Task: estimate the DFT-HSE06 result for ordered In0.5Al1.5S3 (space group #141).
Answer: theoretical band gap 2.63 eV

Task: estimate the DFT-r2SCAN result for Bi6Mo2TeO18 (space group #2) (without spin polarization).
Answer: theoretical band gap 1.36 eV

Q: What does DFT-r2SCAN give for L10 PtCd?
A: The theoretical band gap is 0.00 eV.

Q: What does DD-r2SCANH give for β-Na2S2 (space group P63/mmc)?
A: The theoretical band gap is 3.37 eV.

Task: estimate the DFT-HSE06 result for gallium tin selenide (Ga2SnSe3) (space group #156).
Answer: theoretical band gap 1.48 eV

Q: What does vdW-DF-cx give for CdI2-type SnSe2?
A: The theoretical band gap is 0.31 eV.
Measurements on it find a band gap of 1.0 eV (1T layered hexagonal (trigonal), optical absorption).

Q: What does r2SCANh give for GaTh3N5 (space group Pnma) (no spin)?
A: The theoretical band gap is 2.35 eV.

Q: What does r2SCAN+U give for actinium neptunium oxide (AcNpO4) (space group #166)?
A: The theoretical band gap is 1.06 eV.

Task: estimate the DFT-HSE06 result for BaCa2MgCd5AsP5 (space group Cm).
Answer: theoretical band gap 1.56 eV

Task: estimate the DD-r2SCANH with spin-orbit coupling result for BaLa4Si3O13 (space group #174).
Answer: theoretical band gap 7.64 eV

Q: What does DFT-PBEsol give for lithium molybdenum oxide (Li2MoO4) (space group #227)?
A: The theoretical band gap is 3.96 eV.

Q: What does DFT-HSE06 give for Zn2SiS4 (space group #82)?
A: The theoretical band gap is 3.86 eV.

Task: estimate the DFT-HSE06 result for Bi2NiO6 (space group Pbcn).
Answer: theoretical band gap 0.30 eV

Q: What does evGW0 give for ZnGeN2 (space group Pmc21)?
A: The theoretical band gap is 3.14 eV.
In the lab, ZnGeN2 (Pna21) shows a band gap of 3.2 eV (powder, diffuse reflectance at room temperature).

Task: estimate the G0W0 with spin-orbit coupling result for ordered LiW2O4I1.5Br3.5 (space group #2).
Answer: theoretical band gap 1.20 eV

Q: What does DFT-HSE06 give for CuAu-ordered GaAlAs2 (space group P-4m2)?
A: The theoretical band gap is 1.82 eV.